Simulation summary

[r²SCAN+rVV10+SOC] Sb₄Se₃Te₃ (space group P-1), Si-for-Sb substitution (site 1 of 2), 1-in-12 replacement (remark: doubtful: it includes the strain energy of another functional's geometry): energy of substitution = 0.7 eV
[r²SCAN+D3(BJ)] Cs₃Sr₂PbCl₉ (space group P-3m1) (remark: doubtful: it includes the strain energy of another functional's geometry): alloy formation enthalpy from the Pm-3m parent compounds CsPbCl₃ and CsSrCl₃ = 4.814 meV/atom
[PBE0@PBE] Mg₄Cd₄S₄TeSe₃ (space group Imm2): theoretical bandgap energy = 2.8 eV
[r²SCAN] (110)-oriented Mn₂CoPd surface (space group P4/mmm), film 6.2 angstroms in thickness: N(E) within ~0.2 eV of EF = 0.549 states/eV per atom, spin polarization near the Fermi level = -2.69 %, maximum atom-resolved spin moment = 3.974 μB
[r²SCAN] TiGeSi₂O₈ (space group C2) (remark: doubtful: the cell and its end members may not have kept one structure): alloy formation enthalpy from the C2221 parent compounds GeSiO₄ and TiSiO₄ = 9.946 meV/atom
[PBE+D3(BJ)] AlAsN₂O (space group Cc), Cd-for-Al substitution, 1-in-6 replacement (remark: doubtful: it includes the strain energy of another functional's geometry): energy of substitution = 6.1 eV
[PET-OMat-S+D3(BJ) (machine-learned potential)] SnSiO₄ (space group Cmmm), Bi-for-Sn substitution, 1-in-4 replacement: energy of substitution = 3.4 eV
[WC] La₂CrAlO₆ (space group R-3), neutral Al vacancy, 40-site supercell: total magnetic moment per cell = 9 μB, maximum atom-resolved spin moment = 2.533 μB
[PET-MAD-S 1.6 (machine-learned potential)] (11-20)-oriented AuInSn surface (space group R-3m), film 4.7 angstroms in thickness: surface energy γ = 0.6 J/m²
[GGA-PBEsol] TiMoSi2 (space group Imm2), (100) surface, 6.2 Å film: surface energy γ = 2.2 J/m²
[GGA-PBE] (11-20)-oriented PbSnSeTe surface (space group R3m), film 6.6 angstroms in thickness (remark: doubtful: it includes the strain energy of another functional's geometry): surface energy γ = 0.3 J/m²
[HSEsol] stishovite (silicon(IV) oxide): theoretical bandgap energy = 7.2 eV; vs measured: optical gap 8.75 eV (single crystal, 290 K, optical absorption threshold)
[r²SCAN+D3(BJ)] WMo₂S₃Se₃ (space group Cm), sheet, 1 layer thick (remark: doubtful): ionisation energy = 5.6 eV
[r²SCAN] (001)-oriented MnP-type iridium monosilicide surface (space group Pnma), film 6.3 angstroms in thickness: N(E) within ~0.2 eV of EF = 0.439 states/eV per atom
[GGA-PBE] FeB4 (space group Pnnm), (010) surface, 5.3 Å film (remark: doubtful): work function φ = 5.9 eV
[r²SCAN] sulvanite-type copper tantalum sulfide: ε∞ (isotropic average) = 5.817, directionally averaged long-wavelength refractive index = 2.412, optical birefringence (extraordinary minus ordinary) = 0.000; vs measured: Cu3TaS4 (P-43m): refractive index 2.19 (film, at 852 nm, optical interference fringes)
[GGA-PBEsol] corundum-type Ti2O3 (space group R-3c), (10-11) surface, 8.3 Å film: surface energy γ = 1.8 J/m²
[LDA] Pt2GeSi (space group Pmc21), (010) surface, 18.0 Å film (remark: doubtful: it includes the strain energy of another functional's geometry): surface energy γ = 2.1 J/m²
[PET-OMAD-S (machine-learned potential)] Sn₂SiGe₃ (space group Cm): volume per atom = 26 Å^3/atom
[PBE+D3(BJ)] Al₄TeSeS₂ (space group P3m1): unit-cell edge length a = 3.725 angstrom, unit-cell edge length c = 16.20 angstrom
[rev-vdW-DF2] ZrSSe (space group C2/m), sheet, 1 layer thick: theoretical bandgap energy = 0.7 eV; vs measured: ZrSSe (P-3m1): band gap 1.46 eV (single crystal, n-type, approximate)
[GGA-PBEsol] Ga₂Al₄P₃Sb₃ (space group Pm): heat of formation = -0.2 eV atom⁻¹
[HSE03] stannic pyrophosphate (space group P-1), F-for-O substitution (site 5 of 7), 1-in-28 replacement: theoretical largest spacing between adjacent energy levels near the Fermi level = 3.172 eV, theoretical HOMO-LUMO gap = 1.160 eV, total magnetic moment per cell = 1 μB, maximum atom-resolved spin moment = 0.168 μB
[RPBE] (001)-oriented monoclinic hafnium(IV) oxide surface, film 10.5 angstroms in thickness (remark: doubtful: it includes the strain energy of another functional's geometry): surface energy γ = 1.1 J/m²